Computed values

1. stishovite (SiO2) (P42/mnm): HSE06 computed Eg 7.1 eV [expt.: optical gap 8.75 eV (single crystal, 290 K, optical absorption threshold)]